Computed values

Within PBEsol, Dy3MgThS7 (No. 8) is found to have a cell volume per atom of 21.6 A^3/atom.
Within r2SCAN, Pb3SeS2 (No. 139) is found to have a cell volume per atom of 27.6 A^3/atom.
Within r2SCAN, TiPdPb (P-4) is found to have a cell volume per atom of 20.5 A^3/atom.
Within rev-vdW-DF2, HfTiS6 (No. 2) is found to have a cell volume per atom of 19.4 A^3/atom.
Within r2SCAN, LiCuF4 (No. 14) is found to have a cell volume per atom of 10.2 A^3/atom.
Within r2SCAN, Co4AlB4 (No. 71) is found to have a cell volume per atom of 8.4 A^3/atom.
Within r2SCAN+rVV10, LiHoSe2 (No. 166) is found to have a cell volume per atom of 22.5 A^3/atom.
Within r2SCAN, ullmannite-type IrSbSe is found to have a cell volume per atom of 20.1 A^3/atom.
Within r2SCAN, Cu5Ga2Al3O10 (No. 166) is found to have a cell volume per atom of 10.3 A^3/atom.
Within HSEsol, BeSiO3 (No. 39) is found to have a cell volume per atom of 10.4 A^3/atom.
Within r2SCAN, FeCo4Ni2CuB4 (Pm) is found to have a cell volume per atom of 8.8 A^3/atom.
Within r2SCAN, LaSbSiO6 (P6322) is found to have a cell volume per atom of 12.6 A^3/atom.
Ti2GaB2 (No. 187) was studied in r2SCAN, where its cell volume per atom equals 11.8 A^3/atom.
In the lab, KSbP2S6 (P21) shows a volume of 24.63 Å³/atom (293 K, diffraction). Within r2SCAN, KSbP2S6 (No. 4) is found to have a cell volume per atom of 25.7 A^3/atom.
Within rev-vdW-DF2, Hf2N (R-3m) is found to have a cell volume per atom of 15.4 A^3/atom.
Within r2SCAN, MgAu4Zn3 (No. 229) is found to have a cell volume per atom of 16.0 A^3/atom.
Within HSEsol, MgCd3Te4 (No. 38) is found to have a cell volume per atom of 33.9 A^3/atom.
Within r2SCAN+U+rVV10, V3O7 (Pmm2) is found to have a cell volume per atom of 11.9 A^3/atom.
Within r2SCAN+rVV10, Zr2BeGeTe (No. 59) is found to have a cell volume per atom of 19.7 A^3/atom.
Within r2SCAN, MgSnO2F2 (No. 47) is found to have a cell volume per atom of 11.7 A^3/atom.
SbNOF6 (No. 4) was studied in r2SCAN+rVV10, where its cell volume per atom equals 13.5 A^3/atom.
KTlIn2TeSe3 (C2/c) was studied in r2SCAN+rVV10, where its cell volume per atom equals 32.5 A^3/atom.
Sc4TiGe2Nb2N10 (No. 164) was studied in r2SCAN, where its cell volume per atom equals 11.2 A^3/atom.
LiMg4ReC4 (No. 59) was studied in r2SCANh, where its cell volume per atom equals 13.3 A^3/atom.
(OF2)(SF6) (No. 1) was studied in r2SCAN+rVV10, where its cell volume per atom equals 12.7 A^3/atom.
ScMgAl2 (No. 123) was studied in r2SCAN, where its cell volume per atom equals 18.6 A^3/atom.
Within r2SCAN, BaLaO2 (No. 166) is found to have a cell volume per atom of 18.9 A^3/atom.
HfZn5 (No. 216) was studied in r2SCAN, where its cell volume per atom equals 15.5 A^3/atom.
Cs2Pd3PtSe6 (No. 166) was studied in r2SCAN, where its cell volume per atom equals 28.6 A^3/atom.
Within r2SCANh, Ba3Nb5O14N (No. 8) is found to have a cell volume per atom of 14.1 A^3/atom.
Cu6ZnAl (Fm-3m) was studied in r2SCAN, where its cell volume per atom equals 12.0 A^3/atom.
Ba2Mg3CdAs4 (No. 115) was studied in HSE06+D3, where its cell volume per atom equals 24.3 A^3/atom.